DFT results

Within DFT-HSE06, Lu2Zr2S7 (Fd-3m) (on the lattice of La2Zr2S7) is found to have a calculated direct band gap of 1.601 eV.

In experiments on unstrained Co0.25Pt0.75 (Pm-3m), the saturation moment per atom is 0.61 μB. CoPt3 (Pm-3m) (+2% biaxial strain in the (110) plane) was studied in DFT-r2SCAN (remark: doubtful: the run may have ended in a false, metastable or unconverged electronic or spin state), where its net magnetic moment μ equals 0.82 μB per atom.

monoclinic As2MgO8Sn (C2/m) was studied in DFT-PBEsol, where its electron band mass equals 0.36 mₑ.

rhombohedral lanthanum indium zirconium telluride La3In3ZrTe8 (R-3m) was studied in AM05 (remark: doubtful: it includes the strain energy of another functional's geometry), where its ΔE_f equals -0.97 eV atom⁻¹.

monoclinic Al2AsIn3Sb4 (C2) was studied in DFT-PBEsol, where its onset of the high-absorption region (α ≥ 10/μm) equals 1.510 eV, its optical reflectivity at a wavelength of 589 nm equals 42.77 %, its refractive index at 589 nm equals 3.922, its absorption index k at 589 nm equals 1.786, its refractive index at 193 nm equals 0.713 and its absorption index k at 193 nm equals 2.119.

A sheet of WSeTe was studied in DFT (LDA), where its ionisation energy equals 4.78 eV.

BaVF6 (R-3m) was studied in ωB97X, where its V/N equals 14.2 Å³/atom.

VSe2 (P-3m1) (spins ferromagnetic) was studied in r2SCAN+D3(BJ), where its calculated band gap equals 0.00 eV.

rhombohedral Ge6SnTe8 (R-3) was studied in r2SCAN+rVV10, where its V/N equals 30.9 Å³/atom.

cubic RuAl2 intermetallic (Fm-3m) (on the lattice of PtAl2) was studied in SCAN+rVV10, where its electronic DOS in a window of about ±0.2 eV centered on the Fermi energy equals 0.397 states/eV per atom and its avg. Fermi velocity v_F equals 7.891 10⁵ m/s.

CsSbTe2 (R3m) was studied in DFT-HSE06 (remark: doubtful), where its hole effective mass m_h* harmonically averaged over directions equals 1.336 mₑ.

orthorhombic La4PtZn2Pd intermetallic (Pmm2) was studied in PET-OMat-S (machine-learned potential), where its G_Hill equals 13.45 GPa, its VRH Young's modulus equals 37.19 GPa, its Poisson's ratio (Voigt–Reuss–Hill average) equals 0.382, its longitudinal wave velocity of the polycrystalline aggregate equals 3.028 km/s, its transverse acoustic velocity v_T in polycrystalline form equals 1.322 km/s and its elastic Debye temperature θ_D equals 148.8 K.